Calculated properties

formula; symmetry; case; method; result; experiment
NaFeNb₂O₆; P4/mmm; at a pressure of 10 GPa; PBE; "lattice parameter along the a axis 3.908 Å; lattice parameter c 7.814 Å; volumetric mass density 5.020 g/cm3; average nearest-neighbor distance ⟨dNN⟩ 2.112 Å; shortest Fe nearest-neighbour distance 2.726 Å; longest Fe bond length in the first coordination shell 2.763 Å"; -
Zr₃CN₂; C2/m; -; PBE; "lattice parameter along the a axis 17.01 Å; unit-cell parameter b 3.277 Å; lattice parameter c 5.675 Å; volumetric mass density 6.983 g/cm3; average nearest-neighbor distance ⟨dNN⟩ 2.301 Å; cell angle beta (conventional cell) 109.4 °"; -
ZrRuSi; P6̄2m; -; PBEsol; "lattice parameter along the a axis 6.643 Å; lattice parameter c 3.665 Å; volumetric mass density 7.837 g/cm3; average nearest-neighbor distance ⟨dNN⟩ 2.561 Å; shortest Zr nearest-neighbour distance 2.712 Å; longest Zr bond length in the first coordination shell 3.019 Å"; a = 6.684, c = 3.672 Å (diffraction)
HfMo3N4; C2/m; +3.6% uniaxial strain along [100]; PBE; "lattice parameter along the a axis 12.91 Å; unit-cell parameter b 2.909 Å; lattice parameter c 5.022 Å; volumetric mass density 10.10 g/cm3; average nearest-neighbor distance ⟨dNN⟩ 2.197 Å; shortest Mo nearest-neighbour distance 2.176 Å"; -
ordered Sr₀.₅Ca₀.₅SnO₃; Fm3̄m; at a pressure of 2.5 GPa; r2SCAN; "lattice parameter along the a axis 8.053 Å; volumetric mass density 5.865 g/cm3; average nearest-neighbor distance ⟨dNN⟩ 2.180 Å; shortest Ca nearest-neighbour distance 2.847 Å; longest Ca bond length in the first coordination shell 2.847 Å; volume change -1.421 %"; -
MoFeCo₂P₂; P6̄2m; +1% uniaxial deformation along [0001]; PBE; "lattice parameter along the a axis 5.753 Å; lattice parameter c 7.292 Å; volumetric mass density 7.905 g/cm3; average nearest-neighbor distance ⟨dNN⟩ 2.242 Å; shortest P nearest-neighbour distance 2.173 Å; longest P bond length in the first coordination shell 2.596 Å"; -
ordered Ta₀.₅Nb₀.₅C; Cm; -1.5% uniaxial deformation along [100]; PBE; "lattice parameter along the a axis 10.35 Å; unit-cell parameter b 3.188 Å; lattice parameter c 8.938 Å; volumetric mass density 11.07 g/cm3; average nearest-neighbor distance ⟨dNN⟩ 2.225 Å; shortest C nearest-neighbour distance 2.219 Å"; -
SnSi2Ge3; I-4m2; -; PBEsol; "lattice parameter along the a axis 4.040 Å; lattice parameter c 17.25 Å; volumetric mass density 4.632 g/cm3; average nearest-neighbor distance ⟨dNN⟩ 2.451 Å"; -
zinc blende Si₀.₅Sn₀.₅; -; -1% uniaxial deformation along [111]; PBE; "lattice parameter along the a axis 6.056 Å; volumetric mass density 4.391 g/cm3; average nearest-neighbor distance ⟨dNN⟩ 2.613 Å; shortest Si nearest-neighbour distance 2.613 Å; longest Si bond length in the first coordination shell 2.625 Å; avg. transverse strain εT 0.181 %"; -
CaCuP; P63/mmc; -; r2SCAN; "lattice parameter along the a axis 4.014 Å; lattice parameter c 7.903 Å; volumetric mass density 4.054 g/cm3; average nearest-neighbor distance ⟨dNN⟩ 2.560 Å; shortest Cu nearest-neighbour distance 2.317 Å; longest Cu bond length in the first coordination shell 2.317 Å"; a = 4.056, c = 7.805 Å (powder XRD)
Ni2As2VO8; P21/c; -; PBE+U; "lattice parameter along the a axis 5.990 Å; unit-cell parameter b 5.027 Å; lattice parameter c 10.57 Å; cell angle beta (conventional cell) 92.20 °"; -
ordered Ba₀.₅Sr₀.₅F₂; R3̄m; -; PBE; "lattice parameter along the a axis 4.297 Å; lattice parameter c 20.98 Å; volumetric mass density 4.469 g/cm3; average nearest-neighbor distance ⟨dNN⟩ 2.570 Å"; -
ThSb₂ (thorium diantimonide); P4/nmm; (110) in-plane biaxial strain of +1.5%; PBEsol; "lattice parameter along the a axis 4.383 Å; lattice parameter c 9.134 Å; volumetric mass density 9.002 g/cm3; average nearest-neighbor distance ⟨dNN⟩ 3.135 Å; shortest Sb nearest-neighbour distance 3.065 Å; longest Sb bond length in the first coordination shell 3.344 Å"; unstrained ThSb2 (Fe2As type, P4/nmm): a = 4.35, c = 9.17 Å
RuCu3Al8; C222; -; LDA; "lattice parameter along the a axis 4.876 Å; unit-cell parameter b 8.389 Å; lattice parameter c 8.477 Å; volumetric mass density 4.861 g/cm3; average nearest-neighbor distance ⟨dNN⟩ 2.500 Å; shortest Ru nearest-neighbour distance 2.438 Å"; -
Zr₃AlN; Cmcm; (001) in-plane biaxial strain of -1.5%; PBE; "lattice parameter along the a axis 3.318 Å; unit-cell parameter b 11.40 Å; lattice parameter c 9.108 Å; volumetric mass density 6.067 g/cm3; average nearest-neighbor distance ⟨dNN⟩ 2.383 Å; shortest N nearest-neighbour distance 2.240 Å"; Zr3AlN (Cmcm): a = 3.369, b = 11.498, c = 8.982 Å (single crystal, single-crystal X-ray diffraction, on the paper's own axes)
KLaHf₂O₆; P4/mmm; at a pressure of 6 GPa; PBEsol; "lattice parameter along the a axis 4.018 Å; lattice parameter c 8.150 Å; volumetric mass density 7.963 g/cm3; average nearest-neighbor distance ⟨dNN⟩ 2.174 Å; shortest Hf nearest-neighbour distance 2.012 Å; longest Hf bond length in the first coordination shell 2.063 Å"; -